Simulation summary

| Formula | Space group | Case | Functional | Remark | Computed band gap [eV] | experiment |
|---|---|---|---|---|---|---|
| A15 V3Sn | Pm-3n | - | r2SCAN meta-GGA | - | 0.00 | band gap = 0 eV (A15, a metal, no gap) |
| ZrTe₃O₈ | Ia-3 | - | HSE06, corrected for spin-orbit coupling | - | 5.00 | - |
| rock-salt calcium telluride | Fm-3m | geometry from r2SCAN plus rVV10 nonlocal correlation | LC-ωPBE | - | 6.62 | optical gap = 4.1 eV |
| caesium arsenide | P6₃cm | - | PBE0 | - | 1.04 | - |
| Sm2Ti2O5S2 | I4/mmm | on the r2SCAN structure | HISS | 4f levels left out | 2.49 | band gap = 2.0 eV (approximate value) |
| CsBi₃Se₅ | Pnma | geometry from r2SCAN plus rVV10 nonlocal correlation | HISS | - | 1.67 | - |
| galena (lead sulphide) | - | geometry from r2SCAN plus rVV10 nonlocal correlation | HSE06 hybrid DFT | - | 0.80 | band gap = 0.4 eV (bulk) |
| BaY2CuO5 | Pnma | - | HSE06 hybrid DFT | - | 3.78 | - |
| La2O2(SO4) | C2/c | - | r2SCANh | - | 6.41 | band gap = 5.3 eV (monoclinic) |
| skutterudite cobalt triarsenide | - | geometry optimized with r2SCAN | LC-ωPBE | - | 4.45 | band gap = 0.18 eV (skutterudite, polycrystal, hot-pressed, thermal gap from resistivity) |
| zinc-blende CdTe | F-43m | - | r2SCAN+D4 | - | 1.20 | band gap = 1.5 eV (bulk) |
| CsGdCdSe₃ | Cmcm | - | PBE0 | - | 3.75 | band gap = 2.6 eV (single crystal, (010) face) |
| calcium zinc oxysulfide | P6₃mc | geometry optimized with r2SCAN | HSE06 hybrid DFT | - | 4.04 | band gap = 3.7 eV (hexagonal) |
| Sn2Ta2O7 | Fd-3m | - | HSEsol | - | 2.29 | - |
| Pb₄V₂O₄(Se₂O₅)(SeO₃)₄ | Fdd2 | - | optB86b-vdW | - | 2.25 | - |
| Cs₂SnP₂Se₆ | P2₁/c | - | HSEsol | - | 2.75 | band gap = 2.06 eV (monoclinic) |